Simulation summary

Ta2NbN3 (space group P3), -1.6% uniaxial strain along [11-20]; DFT (r2SCAN); volume per atom 11.3 Å³ per atom
BiVSe4 (space group Cmmm); DFT-PBEsol; volume per atom 25.8 Å³ per atom
monoclinic Cu2GeS3, +1% biaxial strain in the (001) plane; DFT-PBEsol; volume per atom 18.2 Å³ per atom
CdIn2GeO6 (space group #187); r2SCAN+rVV10; volume per atom 12.9 Å³ per atom
CoPdNi2Si2Ge2 (space group #6); DFT-PBEsol; volume per atom 13.1 Å³ per atom
AgPO2 (space group #99), at 1.5 GPa; DFT-PBEsol; volume per atom 11.8 Å³ per atom
MgCu2 (space group Fd-3m), at 20 GPa; DFT-PBE; volume per atom 12.6 Å³ per atom [lab value: MgCu2 (Fd-3m) at ambient pressure: volume = 14.42 Å³/atom (diffraction)]
Zr2TiTaSi8 (zirconium titanium tantalum silicide) (space group #3); MACE-MPA-0 (machine-learned potential); volume per atom 15.3 Å³ per atom